{"formula": "InGa2Sb3", "sg": "Cm", "xc": "SevenNet-0 (machine-learned potential)", "cell volume per atom [Å3/atom]": 32.2}
{"formula": "Al2CoCu", "sg": "P4/mmm", "xc": "PBEsol", "average DOS within approximately ±0.2 eV of the Fermi level [states/eV per atom]": 0.444, "average Fermi velocity [10⁵ m/s]": 4.807, "spin polarization near the Fermi level [%]": 2.42, "maximum site-projected spin moment [μB]": 0.349}
{"formula": "WSeTe", "sg": "P-6m2", "xc": "HSE06@PBE", "theoretical band gap [eV]": 1.08}
{"formula": "cubic dimagnesium stannide", "xc": "PBEsol", "remark": "without LO-TO splitting", "highest optical phonon frequency at Γ [cm^-1]": 217, "experimental value": "highest zone-centre phonon = 221 cm⁻¹ (antifluorite, ceramic, 300 K, Raman spectroscopy)"}